DFT results

According to HSEsol, a (11-20)-oriented Cr2WMoN4 surface in P-6m2 (4.2 Å film) has a calculated band gap of 0.00 eV. At the TASK level, MnAuCuAl in F-43m shows a calculated band gap of 0.00 eV. According to r2SCAN, a (11-20)-oriented SnGe4Se2Te3 surface in R3m (4.1 Å film) has a calculated band gap of 0.99 eV. At the r2SCAN level, a (100)-oriented Cs2AsF5 surface in I4mm (16.5 Å film) shows a calculated band gap of 5.09 eV. At the HSE06 level, a film, in (10-11) orientation, of Pt2PdIn4 (about 7 Å thick (on the ordered crystal's own axes), with Ga for the outermost In) shows a calculated band gap of 0.00 eV. At the HSE06 level, a (0001)-oriented V4Mo3 surface in R-3m (6.2 Å film) shows a calculated band gap of 0.00 eV. According to rVV10, NbTi2TeSe5 in Cm has a calculated band gap of 0.00 eV. According to HSE06+D3, a sheet of CdBr2 in R-3m (4 layers) has a calculated band gap of 4.19 eV. According to GW (G₀W₀@PBEsol), an atomically thin sheet of InSbSe3 in Cmc2_1 (2 layers) has a calculated band gap of 0.79 eV. In the lab, bulk InSbSe3 (Pnma) shows a band gap of 0.92 eV (optical measurement). At the HSE12+SOC level, Y2PbTe4 in C2/m shows a calculated band gap of 1.05 eV. At the HSE06 level, a (101)-oriented BaRuP surface in P4/nmm (3.7 Å film) shows a calculated band gap of 0.00 eV. According to HSE06+D3(BJ), HfSnS2Te2 in P2/m has a calculated band gap of 0.00 eV. According to HSE06, ScOsGe in P-62m has a calculated band gap of 0.00 eV. At the HSE06 level, a film, in (101) orientation, of Th2Ge (about 12 Å thick, with Ga for the outermost Ge) shows a calculated band gap of 0.00 eV. At the M08-SO level, Zn3Cd5SeTe7 in Pmm2 shows a calculated band gap of 2.75 eV. According to LAK, a (10-10)-oriented KRhSe2 surface in P-3m1 (6.6 Å film) has a calculated band gap of 0.59 eV.